DFT results

PET-OMat-S (machine-learned potential) predicts that WB$_2$ in #166 has a bulk modulus B of 311 GPa. As measured, WB2 (P63/mmc) has a bulk modulus of 349 GPa (powder, ultrasonic).
PET-MAD-S 1.6 (machine-learned potential) predicts that ScTa$_2$Al$_4$ in #139 has a bulk modulus B of 117 GPa.
GGA-PBEsol predicts that BaPtIrSi2 in I-4m2 has a bulk modulus B of 78 GPa.
MACE-MPA-0 (machine-learned potential) gives Ba$_2$SrRuS$_6$ in #87 a bulk modulus B of 59 GPa.
SevenNet-0 (machine-learned potential) predicts that LaMnSi$_2$ in #63 has a bulk modulus B of 99 GPa.
MACE-MPA-0 (machine-learned potential) predicts that LaAlBi$_2$ in #191 has a bulk modulus B of 48 GPa.
r²SCAN gives Sr2CuH6 in P-3m1 a bulk modulus B of 53 GPa.
GGA-PBEsol predicts that Hg$_4$Cu$_3$ in #139 has a bulk modulus B of 91 GPa.
MACE-MPA-0 (machine-learned potential) gives Cd2Mg5S7 in R3m a bulk modulus B of 55 GPa.
GGA-PBEsol gives ordered TaW$_{0.2}$Mo$_{0.8}$ in #123 a bulk modulus B of 249 GPa.
SevenNet-0 (machine-learned potential) predicts that Zr$_2$PdSi$_2$ in #12 has a bulk modulus B of 146 GPa.
WC gives Li$_2$MgSnTe$_4$ in #82 a bulk modulus B of 25 GPa.